Calculated properties

DD-r2SCANH with spin-orbit coupling predicts that CsIO2 [Amm2] has a theoretical band gap of 2.91 eV.
HSE06 predicts that Rb2ZrO3 (rubidium zirconate) [Cmcm, #63] has a theoretical band gap of 5.20 eV.
HSE06 predicts that K2PdIF3 [Amm2, #38] has a theoretical band gap of 1.55 eV.
HSE06 predicts that Bi2O2(C4O4) [C2/m, #12] has a theoretical band gap of 2.92 eV.
r2SCAN gives KAg2As [I4/mmm, #139] a theoretical band gap of 0.65 eV.
r2SCAN+rVV10 gives Li2LaGeN2 [P21/m, #11] a theoretical band gap of 0.00 eV.
HSE06 gives CaSnTe2 [P4/mmm, #123] a theoretical band gap of 0.72 eV.
r2SCAN+rVV10 predicts that RbAu (rubidium auride) [P63/mmc, #194] has a theoretical band gap of 0.00 eV.
HSE06 predicts that Cu2GaAlTe4 [I-4] has a theoretical band gap of 1.63 eV. In the lab, Cu2GaAlTe4 (alloy, I-42d) shows a band gap of 1.65 eV (film, optical absorption).
HSE06 predicts that CuScTe2 [P3m1, #156] has a theoretical band gap of 1.00 eV.
G0W0 with spin-orbit coupling gives SnIF [Ama2, #40] a theoretical band gap of 3.55 eV.
HSE06 gives Cs2(NH2)F [Cm, #8] a theoretical band gap of 3.95 eV.
r2SCAN gives RbSrBiO3 [P3] a theoretical band gap of 3.22 eV.
HSE06 predicts that Hg3PoF6 [R-3, #148] has a theoretical band gap of 2.77 eV.
HSE06 predicts that Rb4O(CN2) [C2/m, #12] has a theoretical band gap of 2.92 eV.
HSE06 gives defect chalcopyrite mercury thiogallate [I-4, #82] a theoretical band gap of 2.65 eV. In the lab, it shows a band gap of 2.84 eV.
HSE06 gives YCr2Se4 [C2/m, #12] a theoretical band gap of 0.00 eV.
G0W0 with spin-orbit coupling predicts that Li2TlBi3F16 [P-4, #81] has a theoretical band gap of 4.29 eV.
HSE06 predicts that KNaAu2Te2 [Ibam, #72] has a theoretical band gap of 2.38 eV.
r2SCAN gives Sc3TaN4 [Pm-3m, #221] a theoretical band gap of 0.00 eV.
G0W0 with spin-orbit coupling predicts that SbSiSe3 [R-3, #148] has a theoretical band gap of 1.10 eV.
DD-r2SCANH with spin-orbit coupling predicts that Cd3(BO3)2 [R-3c] has a theoretical band gap of 4.69 eV.
HSE06 gives 1T-silicon ditelluride [P-3m1, #164] a theoretical band gap of 0.00 eV.
r2SCAN gives RbAuCd4As2 [R-3m, #166] a theoretical band gap of 0.00 eV.
HSE06 predicts that MgAl2GeSb4 [I-4] has a theoretical band gap of 0.62 eV.
HSE06 gives CsKHfCl6 [P21/m, #11] a theoretical band gap of 5.48 eV.
r2SCAN predicts that Y2InAl [Fm-3m] has a theoretical band gap of 0.00 eV.
HSE06 gives SiBr2Cl4 [C2, #5] a theoretical band gap of 2.02 eV.
HSE06 predicts that Mg2OF2 [P-3m1] has a theoretical band gap of 7.00 eV.
r2SCAN predicts that Ca2ZnWN4 [P21/m] has a theoretical band gap of 2.10 eV.
HSE06 gives AgHg2InTe4 [I-42m, #121] a theoretical band gap of 0.48 eV.
r2SCAN+U predicts that BaNiF5 [C2/m] has a theoretical band gap of 2.05 eV.